Be4TeSe3 (space group R3m) by DD-r2SCANH with spin-orbit coupling => theoretical band gap 2.8 eV
TiPt3 (space group Pmmn) by PBE => volume 15 Å3/atom [experiment: TiPt3 (P-3m1): volume = 14.61 Å³/atom (diffraction)]
TlBiCl6 (space group R-3) by vdW-DF3-opt2 => enthalpy of formation -1.0 eV/atom
CdBr(011̄3) surface (space group P3̄m1, trigonal) by r2SCAN+rVV10 => specific surface energy 0.2 J m⁻²
Pt₄Si (space group I4/mcm, tetragonal) by r2SCAN => enthalpy of formation -0.4 eV/atom
Nd₃CuAl₅ (space group Pmma, orthorhombic) by r2SCAN => calculated density 5.16 g/cm³, decomposition energy (negative if stable) 31 meV atom⁻¹, N(E_F) 0.47 per eV per atom
LuPt₂Si₂ (space group I4/mmm, tetragonal) by r2SCAN+rVV10 => calculated density 12.47 g/cm³, decomposition energy (negative if stable) 61 meV atom⁻¹, cohesive energy (E_coh) 6.31 eV/atom, N(E_F) 0.52 per eV per atom
lutetium monogermanide (LuGe) (space group Cmcm, orthorhombic) by PBE => calculated density 9.63 g/cm³, decomposition energy (negative if stable) -22 meV atom⁻¹, cohesive energy (E_coh) 4.74 eV/atom, N(E_F) 0.43 per eV per atom
InSe with a GaSe content of 40% and cadmium doping of 10^16.7 cm⁻³, for a growth temperature of 650 °C and an anion share of 0.89 by VASP (PBEsol with hybrid band edges) (remark: in holes, at the solubility limit) => log10 of the maximum achievable doping in cm⁻³ 16.19
La₂TbAl₆ (space group P6/mmm, hexagonal) by r2SCAN => decomposition energy (negative if stable) 27 meV atom⁻¹, N(E_F) 0.38 per eV per atom
B2 LuIr (space group Pm-3m), (110) surface by PBE => specific surface energy 1.6 J m⁻²
thallium fluorosilicate (Tl₂SiF₆) (space group Fm3̄m, cubic) by HSE06 => theoretical band gap 6.1 eV
CsLaTiO4 (space group Pnma) by r2SCAN => theoretical band gap 4.8 eV
BeGaPTe (space group P3m1, trigonal) by r2SCAN+rVV10 => enthalpy of formation -0.5 eV/atom
Y₂RhSi₃ (space group P6/mmm, hexagonal) by r2SCAN => volume 19 Å3/atom
MgCd₃S₃Te on GaIn₃As₄ (ε = −1.15%) with cation-first stacking by PBEsol => barrier strain magnitude 0.732 %
PbThTe₃ (space group Pnma, orthorhombic) by HSE06 => theoretical band gap 1.2 eV
CsH (space group Cmcm) by HSE06 => theoretical band gap 3.5 eV [experiment: CsH (Fm-3m): band gap = 4.4 eV (at zero pressure)]
LiLaNH (space group P3m1, trigonal) by r2SCAN => magnetic moment per atom 0.0 Bohr magnetons per atom
InP on Ge at +1% strain, cation first, with Si–Al pairs by VASP (LAK) (remark: positive if it keeps its carrier in the second material) => VBO 1.10 eV, conduction band discontinuity 0.0654 eV
DyRh₃B₂(112̄1) surface (space group P6/mmm, hexagonal) by RPBE => N adsorption energy (RPBE) -0.90 eV
xenotime holmium(III) phosphate by r2SCAN => calculated density 6.11 g/cm³, decomposition energy (negative if stable) -192 meV atom⁻¹
Lu₂PtH₂ (space group P3̄m1, trigonal) by r2SCAN => calculated density 11.90 g/cm³, cohesive energy (E_coh) 4.61 eV/atom, N(E_F) 0.49 per eV per atom
pentalithium aluminate (Li₅AlO₄) (space group Ccc2, orthorhombic) by r2SCAN => calculated density 2.27 g/cm³, decomposition energy (negative if stable) 39 meV atom⁻¹, cohesive energy (E_coh) 4.63 eV/atom [experiment: Li5AlO4 (phase not stated): density = 2.22 g/cm³]
BiCdO2Cl (space group P21/m) by HSE06 => theoretical min. direct gap 4.17 eV
NeWS₂ (space group P6̄m2, hexagonal) by r2SCAN+D4 => magnetic moment per atom 0.0 Bohr magnetons per atom
BaLa₃(111) surface (space group Pm3̄m, cubic) by PBE => specific surface energy 0.5 J m⁻²
LiY₂CCl₂ (space group P3̄m1, trigonal), face: (0 0 1) by r2SCAN => area fraction of {0001} facets in the Wulff shape 41 %
Hf₂ON₂ (space group P3m1, trigonal) by HSE06 => theoretical min. direct gap 3.97 eV, calculated density 11.54 g/cm³
Mn5Fe13Ga7Ge3 (space group Pmm2), (001) surface by RPBE => N adsorption energy (RPBE) 0.19 eV, O adsorption energy (RPBE) 0.11 eV, nitrogen adsorption energy minus oxygen adsorption energy calculated with the RPBE functional 0.08 eV
NaLuO2 (space group I41/amd) by r2SCAN => donor level depth E_C − E_D (hydrogenic model) 22.91 meV, effective Bohr radius of a hydrogenic donor 17.2 Å, static dielectric constant for point-charge screening 18.2
aluminium oxide hydroxide (AlO(OH)) (space group Pmn2₁, orthorhombic) by G0W0@r2SCAN => minimum direct G0W0 band gap (r2SCAN starting point) 9.47 eV, difference between the direct and fundamental band gaps (G0W0 from r2SCAN) 0.00 eV